DFT results

| Compound | Symmetry | System | Functional | Formation energy [eV/atom] | experiment |
|---|---|---|---|---|---|
| tetragonal HfGeAs | P4/nmm | - | DFT (r2SCAN) | -0.71 | - |
| monoclinic SnCs₂H₂F₄ | C2/m | - | r2SCAN+rVV10 | -2.15 | - |
| orthorhombic BeTiZr₂N | Cmcm | - | r2SCAN+rVV10 | -0.93 | - |
| trigonal ordered SrPd₉Sb₁.₅P₃.₅ | P3m1 | - | DFT (r2SCAN) | -0.61 | - |
| orthorhombic ThZnN₂ | Cmcm | - | DFT (r2SCAN) | -1.10 | - |
| triclinic W₂CsS₄ | P1̄ | spin-paired calculation | r2SCAN+rVV10 | -1.00 | - |
| orthorhombic AgTh₂Li₃Si₄ | C222 | - | DFT (r2SCAN) | -0.50 | - |
| monoclinic Ca₅P₈ | C2/m | - | DFT (r2SCAN) | -1.08 | - |
| orthorhombic LaRbSe₃ | Pmmn | - | r2SCAN+rVV10 | -1.64 | - |
| monoclinic ZnCs₂SiTe₄ | P2/c | - | r2SCAN+rVV10 | -0.77 | - |
| tetragonal LaI₂ | I4/mmm | - | DFT (r2SCAN) | -1.64 | - |
| rhombohedral InHgNb₃Ti₃ | R3 | - | DFT (PBEsol) | -0.09 | - |
| Th2FeSi3 | P6/mmm | - | r2SCAN+rVV10 | -0.69 | - |
| K2NiC2 | P-3m1 | - | r2SCAN+rVV10 | 0.08 | - |
| orthorhombic Zn₃Rb₂Te₄ | C222 | - | hybrid DFT (HSE06) | -0.81 | - |
| tetragonal SnAlLi₂ | P4/mmm | - | DFT (r2SCAN) | -0.24 | - |
| hexagonal Au₅Mg | P6̄2m | - | DFT (r2SCAN) | -0.26 | - |
| monoclinic ZrSmF₇ | P2₁/c | - | DFT (r2SCAN) | -4.22 | - |
| monoclinic MoCrMgO₄ | C2 | - | hybrid DFT (HSE06) | -2.26 | - |
| cubic GaSc₃N | Pm3̄m | - | DFT (r2SCAN) | -1.29 | - |
| cubic Cs₂Te | Fm3̄m | - | r2SCAN+rVV10 | -1.24 | Cs2Te (Pnma): formation enthalpy -363 kJ/mol (at 298.15 K, by solution calorimetry) |
| Ba2CdZnO4 | Cm | - | DFT (r2SCAN) | -2.11 | - |
| hexagonal InPbSeI | P6₃mc | - | DFT (r2SCAN) | -0.57 | - |
| triclinic ZrSCl₆ | P1̄ | - | r2SCAN+rVV10 | -1.43 | - |